DFT results

Calculations on KTcO4 [I41/a] (at 3 GPa) with DFT-PBEsol yield a calculated energy gap of 3.32 eV.
With non-SCC DFTB (tight binding), we obtain for silica [Ima2] a volume of 16.8 Å^3/atom. Experiment gives SiO2 (P3221) a volume of 12.54 Å³/atom (diffraction).
With PBE+D4, we obtain for GaP₂Tl [R3m] (remark: without LO-TO splitting) a highest-frequency Γ mode without LO–TO splitting of 350 cm-1.
With RPBE, we obtain for B₂Co₂FeNi [Cm] ([010]–[100] shear strain: +3.6%) a magnetization M of 0.65 μB/atom.
Calculations on lead tellurite [P2₁/m] (under uniaxial strain of +2% in the [010] direction, other dimensions fixed) with DFT-PBEsol yield a directionally averaged hole effective mass (harmonic mean) of 1.236 m0.
With DFT-r2SCAN, we obtain for Cd₄Hg₂SSe₅ [P3m1] (ε_[0001] = +1%, uniaxial) an elastic strain energy of 0.483 meV per atom and a uniaxial normal stress (compression negative) of 0.602 GPa.
Calculations on NaBiHf2O6 [I-42m] with MACE-MPA-0 (machine-learned potential) yield a volume of 13.5 Å^3/atom.
With HSE06@PBE, we obtain for ordered AlP₀.₅Sb₀.₅ [P3m1] (ε_[112̄0] = -1%, uniaxial) a calculated minimum direct energy gap of 0.888 eV.